[PET-MAD-S 1.6 (machine-learned potential)] monoclinic HfWTi2Si4 (Pm): shear modulus (Hill average) = 97.09 GPa, Young's modulus (Hill average) = 243.4 GPa
[MACE-MPA-0+D3(BJ) (machine-learned potential)] anatase HfO2 (I41/amd): shear modulus (Hill average) = 45.41 GPa, Young's modulus (Hill average) = 125.0 GPa, energy relative to the P21/c structure = 45.08 meV/atom, Poisson's ratio (Hill average) = 0.377, longitudinal speed of sound in a polycrystal = 5.263 km/s, transverse speed of sound in a polycrystal = 2.340 km/s; vs experiment: HfO2 (P21/c): shear modulus 109.2 GPa (powder, sonic resonance at room temperature); HfO2 (monoclinic, P21/c): Young's modulus 240 GPa (298 K); HfO2 (phase not stated): Poisson's ratio 0.2
[PET-OMat-S (machine-learned potential)] tetragonal TaRuCoAl (P4mm): shear modulus (Hill average) = 83.01 GPa, Young's modulus (Hill average) = 218.7 GPa, elastic constant C11 = 286.1 GPa, elastic constant C12 = 164.8 GPa, elastic constant C13 = 148.4 GPa, elastic constant C33 = 301.4 GPa
[MACE-MPA-0+D3(BJ) (machine-learned potential)] CaAgPO4 (Cmcm): shear modulus (Hill average) = 39.33 GPa, Young's modulus (Hill average) = 104.0 GPa, Poisson's ratio (Hill average) = 0.321, longitudinal speed of sound in a polycrystal = 5.807 km/s, transverse speed of sound in a polycrystal = 2.979 km/s, elastic Debye temperature = 422.5 K
[SevenNet-0 (machine-learned potential)] orthorhombic NaFeAsO4 (Pnma) (remark: not the ground state): shear modulus (Hill average) = 25.75 GPa, Young's modulus (Hill average) = 68.44 GPa, Poisson's ratio (Hill average) = 0.329, longitudinal speed of sound in a polycrystal = 5.044 km/s, transverse speed of sound in a polycrystal = 2.545 km/s, elastic Debye temperature = 361.4 K
[PET-MAD-S 1.6 (machine-learned potential)] monoclinic Hg4S3Te (Cm): shear modulus (Hill average) = 12.59 GPa, Young's modulus (Hill average) = 34.70 GPa, Poisson's ratio (Hill average) = 0.378, longitudinal speed of sound in a polycrystal = 2.920 km/s, transverse speed of sound in a polycrystal = 1.294 km/s, elastic Debye temperature = 142.6 K
[MACE-MPA-0 (machine-learned potential)] orthorhombic InGa3AlSb5 (Imm2): shear modulus (Hill average) = 23.77 GPa, Young's modulus (Hill average) = 61.20 GPa, Poisson's ratio (Hill average) = 0.287, Vickers hardness (empirical estimate) = 3.590 GPa, longitudinal speed of sound in a polycrystal = 3.934 km/s, transverse speed of sound in a polycrystal = 2.150 km/s
[MACE-MPA-0 (machine-learned potential)] VTa2C3 (P-3m1): shear modulus (Hill average) = 199.1 GPa, Young's modulus (Hill average) = 497.9 GPa, elastic constant C11 = 592.7 GPa, elastic constant C12 = 188.4 GPa, elastic constant C13 = 220.8 GPa, elastic constant C33 = 549.8 GPa
[MACE-MPA-0 (machine-learned potential)] trigonal SnGe3Si8 (P3m1): shear modulus (Hill average) = 41.03 GPa, Young's modulus (Hill average) = 104.2 GPa, elastic constant C11 = 129.3 GPa, elastic constant C12 = 51.00 GPa, elastic constant C13 = 38.08 GPa, elastic constant C33 = 166.2 GPa
[SevenNet-l3i5 (machine-learned potential)] Pd3Co2NiSi3 (Pm): shear modulus (Hill average) = 51.73 GPa, Young's modulus (Hill average) = 141.7 GPa, Poisson's ratio (Hill average) = 0.370, longitudinal speed of sound in a polycrystal = 5.485 km/s, transverse speed of sound in a polycrystal = 2.494 km/s, elastic Debye temperature = 357.2 K
[MACE-MPA-0 (machine-learned potential)] monoclinic GeHf2N4 (Pm): shear modulus (Hill average) = 37.27 GPa, Young's modulus (Hill average) = 98.49 GPa, Poisson's ratio (Hill average) = 0.321, longitudinal speed of sound in a polycrystal = 4.287 km/s, transverse speed of sound in a polycrystal = 2.200 km/s, elastic Debye temperature = 297.7 K
[GGA-PBE] rhombohedral LiSr3SbO6 (R-3c): shear modulus (Hill average) = 46.51 GPa, Young's modulus (Hill average) = 118.4 GPa, elastic constant C11 = 157.4 GPa, elastic constant C12 = 67.62 GPa, elastic constant C13 = 39.65 GPa
[PET-OMat-S (machine-learned potential)] Au4PbSnP4 (Amm2): shear modulus (Hill average) = 25.59 GPa, Young's modulus (Hill average) = 69.28 GPa
[PET-MAD-S 1.6 (machine-learned potential)] trigonal Na3Li3Sb2 (P3m1): shear modulus (Hill average) = 10.70 GPa, Young's modulus (Hill average) = 27.45 GPa, elastic constant C11 = 41.06 GPa, elastic constant C12 = 22.78 GPa, elastic constant C13 = 1.60 GPa, elastic constant C33 = 55.87 GPa
[PET-OMat-S (machine-learned potential)] rhombohedral MnFeCo3Pt3 (R-3m): shear modulus (Hill average) = 94.02 GPa, Young's modulus (Hill average) = 236.1 GPa, elastic constant C11 = 324.5 GPa, elastic constant C12 = 104.8 GPa, elastic constant C13 = 65.94 GPa, elastic constant C33 = 326.9 GPa
[PET-MAD-S 1.6 (machine-learned potential)] CuAu-ordered GaAlAs2 (P-4m2): shear modulus (Hill average) = 39.93 GPa, Young's modulus (Hill average) = 99.84 GPa, Poisson's ratio (Hill average) = 0.250, Vickers hardness (empirical estimate) = 6.030 GPa, longitudinal speed of sound in a polycrystal = 5.176 km/s, transverse speed of sound in a polycrystal = 2.988 km/s